Calculated properties

[r2SCAN] Al4C2SeS in I-4: volumetric mass density = 3.19 g/cm3, energy relative to competing phases = 8 meV atom⁻¹, cohesive energy of the solid = 5.02 eV/atom
[r2SCAN] titanium silicon carbide in P6_3/mmc: bulk modulus K = 193 GPa; vs lab value: bulk modulus = 206 GPa (diamond-anvil cell XRD)
[r2SCAN+rVV10] delafossite CuRhO2 in R-3m: volumetric mass density = 7.11 g/cm3, energy relative to competing phases = -25 meV atom⁻¹, cohesive energy of the solid = 4.72 eV/atom
[r2SCAN] CuAl4 in I4/m: volumetric mass density = 3.81 g/cm3, energy relative to competing phases = 106 meV atom⁻¹, cohesive energy of the solid = 3.68 eV/atom, density of states at the Fermi energy = 0.33 per eV per atom
[r2SCAN] Sr7LaPt2 in R-3m: volumetric mass density = 4.16 g/cm3, cohesive energy of the solid = 3.24 eV/atom, density of states at the Fermi energy = 0.69 per eV per atom
[vdW-DF-cx] WMoS4 in P-6m2: magnetic moment per atom = 0.00 μB/atom
[HSE06] Cs2CeO3 in Cmc2_1 (remark: with a line 88% as strong at 239 cm⁻¹): wavenumber of the most intense infrared band (HSE06) = 446 cm-1
[PBEsol] Pt3Cu2ZnH2 in P4/mmm: average volume per atom = 10.8 Å³/atom
[r2SCAN] OsPtP4 in P2_1/c, (001) face: workfunction = 5.18 eV
[r2SCAN] Sc15Ru20In4Ga in I4/m, (110) face: surface energy per unit area = 1.90 J/m2
[r2SCAN+rVV10] Mg4Ni4GeSb3 in P-43m: average volume per atom = 17.6 Å³/atom
[r2SCAN] NdTh2As4 in I-42d: average volume per atom = 25.2 Å³/atom
[HSE06] Al2SnTe in I-42d: calculated bandgap = 1.65 eV
[rev-vdW-DF2] Tl2MgTe2 in R-3m: heat of formation = -0.47 eV/atom
[r2SCAN] Dy2MgPd2 in P4/mbm: heat of formation = -0.81 eV/atom
[r2SCAN, from the optical spectrum] MgTi2O4 in R3m, wavelength: 555, thickness: 200: plasma frequency of the conduction electrons = 0.93 eV
[r2SCAN] Mn2FeB4 in Immm: magnetic moment per atom = 1.05 μB/atom
[Boltzmann equation in PET-MAD, on a structure that the potential relaxed and DFT didn't] BaCu6O4 in P2_1/c, temperature: 300: average phonon thermal conductivity at 300 K from Boltzmann transport with an ML potential = 0.84 W/(m·K), BTE-calculated κ_latt in the direction of easiest heat flow at 300 K (ML interatomic potential) = 0.98 W/(m·K), lowest directional lattice thermal conductivity at 300 K from the Boltzmann transport equation with a machine-learning interatomic potential = 0.76 W/(m·K), average isotopically pure lattice thermal conductivity at 300 K (BTE, machine-learning potential) = 0.84 W/(m·K), phonon ⟨Γ/ω⟩ at 300 K (MLIP, BTE) = 3.58 %, κC/(κP + κC) at 300 K (phonon BTE, ML potential) = 38.95 %
[r2SCAN] LiAl4O5(OH)3 in Pm: average volume per atom = 7.6 Å³/atom
[r2SCAN] distrontium iridium tetroxide in P-62m: average volume per atom = 13.6 Å³/atom; vs lab value: Sr2IrO4 (I41/acd): volume = 13.89 Å³/atom (diffraction)
[r2SCAN+U] NiPtO3 in R-3: average volume per atom = 10.6 Å³/atom
[r2SCAN, from the optical spectrum] D022 hafnium trialuminide in I4/mmm: plasma frequency of the conduction electrons = 5.01 eV
[r2SCAN] Li2Cu9NiGa4S16 in I-42m, wavelength: 555, thickness: 200: colour coordinate a* = 27, CIE 1976 colour parameter b* = 4, chroma C* = 28, flat-surface absorptance averaged over the solar spectrum = 58 %, visible light transmission (VLT) at 200 nm film thickness = 10 %, bandwidth of hyperbolic dispersion = 0.00 eV
[Meep, on PBEsol with the gap of HSE06] HfZrOsPdSb2 in R3m, gap: HSE06, wavelength: 365, period: 100, width: 30, height: 150: wire-grid polarizer extinction ratio at 365 nm = 51.5 dB, TM transmittance of the wire-grid polarizer at 365 nm = 57 %